Formula, Space group, System, Method, Remark, Result, measured
monoclinic Na2CrF4, "P21/c, monoclinic", "(010) surface, film thickness 14.0 Å", r²SCAN, -, maximum site-projected spin moment 3.265 μB, -
monoclinic Sr2Pt2Al3, "C2/m, monoclinic", -, HSE, -, computed E_g 0.00 eV, -
D022 VAl3, I4/mmm, "Re substituting for V, 1 in 9", vdW-DF2, -, "near-Fermi-level density of states (DOS, window half-width ≈ 0.4 eV) 0.396 states/eV per atom", -
hexagonal TiCu3Al2, "P63/mmc, hexagonal", "(10-10) surface, film thickness 7.1 Å", HSE, -, "near-Fermi-level density of states (DOS, window half-width ≈ 0.2 eV) 0.446 states/eV per atom", -
monoclinic Ag2CdSiSeTe3, "Cm, monoclinic", "(010) surface, film thickness 13.1 Å", PET-OMat-S+D3(BJ) (machine-learned potential), -, surface energy σ 0.51 J m-2, -
monoclinic Fe5Ni7, "C2/m, monoclinic", -, GGA-PBEsol, -, shortest interatomic distance 2.442 Å, -
tetragonal SrPt2ZnIn, "I-4m2, tetragonal", -, HSE12s, -, "near-Fermi-level density of states (DOS, window half-width ≈ 0.4 eV) 0.360 states/eV per atom", -
orthorhombic CaZn2Sb2, "Amm2, orthorhombic", -, HSE, -, computed E_g 0.00 eV, "CaZn2Sb2 (P-3m1): band gap 0.26 eV (polycrystal, thermal gap from the Seebeck maximum)"
rhombohedral MnGa, "R-3m, rhombohedral", "Ge_Ga (site 1 of 3), 1/13 substitution", AM05, -, "near-Fermi-level density of states (DOS, window half-width ≈ 0.4 eV) 0.729 states/eV per atom; spin polarization near E_F 0.24 %; total spin magnetic moment of the cell 30.79 μB; maximum site-projected spin moment 2.668 μB", -
orthorhombic Rb2PbTe2, "Ibam, orthorhombic", "V_Pb×, 30-site supercell, all Δμ = 0 relative to the elemental phases", SCAN+rVV10, doubtful: it includes the strain energy of another functional's geometry, E_form 0.96 eV, -
trigonal RaGaAs, "P3m1, trigonal", "(11-20) surface, film thickness 8.7 Å", SG4, -, computed E_g 0.26 eV, -
monoclinic ordered Cd0.8Hg0.2Se0.4Te0.6, "Cm, monoclinic", "Bi_Te (site 2 of 3), 1/9 substitution", MS-B86bl, doubtful: it includes the strain energy of another functional's geometry, substitutional energy 1.29 eV, -
HfZrTi4N6, P3m1, -, MS-PBEl, -, "near-Fermi-level density of states (DOS, window half-width ≈ 0.4 eV) 0.386 states/eV per atom", -
orthorhombic TiCu4, "Pnma, orthorhombic", "(100) surface, film thickness 4.5 Å", HISS, doubtful: it includes the strain energy of another functional's geometry, surface energy σ 1.61 J m-2, -
trigonal SrMg2F6, "P-31m, trigonal", "(10-11) surface, film thickness 13.6 Å", PET-MAD-S 1.6 (machine-learned potential), -, surface energy σ 0.62 J m-2, -
B1 BaO, -, -, SevenNet-0 (machine-learned potential), -, average volume per atom 22.0 Å³/atom, -
monoclinic Hf3PtS4Te4, "P2/m, monoclinic", "S_i×, 24-site supercell, all Δμ = 0 relative to the elemental phases", r2SCAN+D3(BJ), -, E_form 0.05 eV, -
orthorhombic Mo4C3Si, "Pmm2, orthorhombic", -, HSE, -, "near-Fermi-level density of states (DOS, window half-width ≈ 0.4 eV) 0.276 states/eV per atom", -
FeCo4Pt6Cu, Pmm2, -, r²SCAN, -, "near-Fermi-level density of states (DOS, window half-width ≈ 0.4 eV) 0.708 states/eV per atom; spin polarization near E_F -55.27 %; maximum site-projected spin moment 3.338 μB", -
Ru5Ir3AgCu, P3m1, "Pd substituting for Ir (site 1 of 3), 11.1% Pd", GGA-PBEsol, -, a-axis lattice constant 2.698 Å; cell length c 21.88 Å; average bond length at the dopant site (12 nearest neighbors) 2.696 Å; change in average atomic volume 0.086 %, -
monoclinic Al2Ti2GeO9, "C2/m, monoclinic", "S_O (site 3 of 7), 1/18 substitution", HSE, -, substitutional energy 2.80 eV, -
hexagonal LaCl3, P63/m, -, r²SCAN, -, arithmetic mean of the Voigt and Reuss shear moduli 18.56 GPa; Hill-averaged Young's modulus 47.44 GPa; C11 49.19 GPa; C12 19.38 GPa; C13 31.05 GPa; C33 72.40 GPa, -
HfZr7N8, P-6m2, -, r2SCAN+rVV10, -, "near-Fermi-level density of states (DOS, window half-width ≈ 0.4 eV) 0.257 states/eV per atom", -
orthorhombic Ti3AlO, "Cmcm, orthorhombic", "Al_Ti× (15-fold site), 30-atom supercell", r²SCAN, -, max. displacement of host atoms 0.112 Å, -